DFT results

Crystal; Symmetry; System; observed; Theory; Remark; Result
HfZrSnSiO8; Pmm2; 2 + 2 superlattice; -; DFT-PBE; -; computed band gap 3.38 eV
In₂AlGaAs₂P₂; Pmm2; 2 + 2 superlattice; -; DFT-PBEsol; -; "density 4.656 g/cm³; mean distance to the nearest neighbour 2.450 Å; lattice constant a 4.062 Å; lattice constant b 4.089 Å; lattice constant c 23.11 Å; mean distance from Al to its 4 nearest neighbours 2.428 Å"
In₂Ga₂P₂SbAs; Pmm2; 1 + 1 superlattice; -; DFT-PBE; -; mean distance from Sb to its 4 nearest neighbours 2.717 Å
ordered In₀.₅Ga₀.₅P; Pmc2₁; 1 + 1 superlattice; -; DFT-PBE; -; volume 23.5 Å³/atom
Cd₂MgZnO₄; P4̄m2; 1 + 1 superlattice; -; BLYP; doubtful: it includes the strain energy of another functional's geometry; energy of formation -1.62 eV/atom
VSiC₂; P6₃mc; -; -; DFT-PBE; -; "density 3.855 g/cm³; mean distance to the nearest neighbour 1.914 Å; lattice constant a 3.120 Å; lattice constant c 10.53 Å; mean distance from V to its 4 nearest neighbours 1.967 Å"
ordered TaAs₀.₅P₀.₅; Imm2; -; -; LDA (VWN); -; computed band gap 0.00 eV
WO₂; -; 2D slab, two layers, turned 180°, O over a hollow; -; DFT-r2SCAN; -; ionization energy 6.45 eV
MoS₂; -; 2D slab, two layers, turned 180°, S over Mo; -; r2SCAN+rVV10; -; electron affinity 4.30 eV
V₃Mn₃Pb₂; P6̄m2; -; -; DFT-PBEsol; -; computed band gap 0.00 eV
ordered Mg₀.₅Cd₀.₅Cl₂; C2/m; -; -; SevenNet-0+D3(BJ) (machine-learned potential); -; volume 23.9 Å³/atom
In₂MnAlO₆; P6̄m2; 1 + 1 superlattice; -; MACE-MPA-0 (machine-learned potential); -; bulk modulus 170 GPa
Sb₂Se₂Te; -; 2D slab, two layers, parallel, Se over Se; -; r2SCAN+D3(BJ); -; electron affinity 4.58 eV
CdZn₃SeSTe₂; P3m1; 1 + 1 superlattice; -; optB86b-vdW; -; volume 26.4 Å³/atom
Al4SbAsBi2; P-4m2; 1 + 1 superlattice; -; PBE0; doubtful: differences from other cells or methods may come from unequal k-meshes, smearings or other settings; computed band gap 1.75 eV
BiSbSe₂Te; -; 2D slab, two layers, turned 180°, Se over Te; -; PBE+D3; -; ionization energy 5.30 eV
Zn₆SSe₅; Cm; -; -; DFT-r2SCAN; -; mean distance from Zn to its 4 nearest neighbours 2.435 Å
NiAgCu2; I4/mmm; -; -; SevenNet-0 (machine-learned potential); -; elastic constant C44 45.83 GPa
FeNi₂; P6̄m2; -; FeNi2 (alloy, Fm-3m): saturation moment per atom = 1.444 μB (2 K, SQUID); DFT-PBE; -; net moment 1.27 μB/atom
Ga₃P₂As; P4̄m2; -; -; PET-OMat-S (machine-learned potential); -; energy of formation -0.38 eV/atom
MoSTe; -; sheet, two layers, parallel, Te over Mo; -; r2SCAN+D3(BJ); -; "lattice constant a 3.352 Å; mean distance to the nearest neighbour 2.520 Å; height between the outermost atoms 10.02 Å; spacing of the two layers' centres 6.669 Å"
WS₂; P6₃/mmc; -; WS2 (single layer, P63/mmc): hole mass = 0.4 m_e (monolayer, film, 110 K, ARPES); rev-vdW-DF2; -; hole mass (harmonic mean over directions) 0.667 m_e
CsLuSeS; P2₁/m; 2 + 2 superlattice; -; DFT-PBEsol; -; volume 28.4 Å³/atom
Ca₄AsPO; I4mm; 3 + 3 superlattice; -; DFT-PBEsol; -; hole mass (harmonic mean over directions) 0.368 m_e
Ti₂Mo₂CN; Imm2; -; -; AM05; doubtful: it includes the strain energy of another functional's geometry; energy of formation -0.67 eV/atom
VSSe; -; 2D slab, two layers, parallel, Se over S; -; PBE+D3(BJ); -; net moment 0.17 μB/atom
Cu₂NiSn; Cmcm; -; Cu2NiSn (alloy, Fm-3m): formation enthalpy = -56.39 kJ/mol (298 K, tin solution drop calorimetry); SevenNet-0 (machine-learned potential); -; energy of formation -0.08 eV/atom
LaHO2; P21/m; -; -; DFT-PBEsol; -; energy of formation -2.65 eV/atom
KNaH₂O₂; Pm; -; -; RPBE; doubtful; hole mass (harmonic mean over directions) 2.323 m_e
Cu₂TlInSe₂S₂; P4̄; 2 + 2 superlattice; -; DFT-PBE; -; computed band gap 0.00 eV
Ti2FeNiSn2; P-4m2; 2 + 2 superlattice; -; DFT (LDA); doubtful: it includes the strain energy of another functional's geometry; energy of formation -0.35 eV/atom
Zr₂SSeTe₂; P3m1; -; -; PBE+D3(BJ); -; density of states within about 0.4 eV of the Fermi level 0.263 states/eV per atom